Simulation summary

| compound | space group | system | observed | theory | remark | result |
|---|---|---|---|---|---|---|
| Ge3C | P3m1 | - | - | GGA-PBE | without LO-TO splitting | maximum zone-center phonon frequency (no LO-TO splitting) 631 cm^-1 |
| TaSbCl | P3m1 | at 8 GPa | - | PBE+D3(BJ) | - | volume 19 Å^3/atom |
| Sc2Se2Te | R3m | - | - | rev-vdW-DF2 | - | volume 25 Å^3/atom |
| cubic KTaO3 | - | +1.6% biaxial strain in the (001) plane | unstrained KTaO3 (Pm-3m): smallest direct gap 4.15 eV (295 K, spectroscopic ellipsometry) | GGA-PBEsol | - | theoretical Eg^dir 2.621 eV |
| ScAlN2 | P-6m2 | - | - | r²SCAN | - | lowest zone-center optical phonon frequency (negative if imaginary) -136.2 cm^-1 |
| Ni4GeSi3 | R3 | +1.5% biaxial strain in the (10-10) plane | - | GGA-PBE | - | near-Fermi-level density of states (DOS, window half-width ≈ 0.2 eV) 0.374 states/eV per atom; E_strain 3.615 meV per atom; average of the two in-plane principal stresses (tension taken as positive) 3.151 GPa |
| Ga3P2As | P3m1 | on the lattice of In3P2As | - | GGA-PBE | - | elastic tensor component C44 29.20 GPa; Hill-averaged Poisson ratio -0.041; aggregate compressional wave velocity VP 4.081 km s⁻¹; polycrystalline shear wave velocity 2.942 km s⁻¹; Debye characteristic temperature from elastic data 313.8 K |
| PbSnF4 | C2221 | -2% biaxial strain in the (010) plane | unstrained PbSnF4 (fluorite, Fm-3m): band gap 3.5 eV (quenched to room temperature) | HSE06@PBE | - | theoretical Eg^dir 4.057 eV |
| MgCu3O4 | P-43m | at 8 GPa | - | GGA-PBEsol | - | magnetic moment 0.0 μB/atom |
| GeSnO4 | C2 | - | - | mBJ | doubtful | mh* (harmonic average over directions) 3.661 mₑ |
| ordered Mg0.5Zn0.5O | P3m1 | - | - | revPBE+D3(BJ) | - | volume 12 Å^3/atom |
| W2Co2CuAl3 | Pmmm | - | - | GGA-PBE | - | unit-cell parameter a 3.640 angstrom; b lattice parameter 4.002 angstrom; c-axis lattice parameter 7.390 angstrom; density 9.718 g cm⁻³; mean nearest-neighbour (NN) spacing 2.573 angstrom; shortest W–neighbor distance in the first coordination shell 2.564 angstrom |
| InGaPAs | P3m1 | - | - | DFT-LDA | - | volume 24 Å^3/atom |
| PbI2 | - | free-standing 2D crystal | - | GGA-PBE | - | ionisation energy 6.5 eV |
| BiBr | C2/m | - | - | PET-OMAD-S+D3(BJ) (machine-learned potential) | without LO-TO splitting | maximum zone-center phonon frequency (no LO-TO splitting) 154 cm^-1 |
| W4Se5Te3 | P3m1 | -1.5% uniaxial strain along [1-100], other dimensions held | - | r2SCAN+rVV10 | - | mh* (harmonic average over directions) 0.997 mₑ |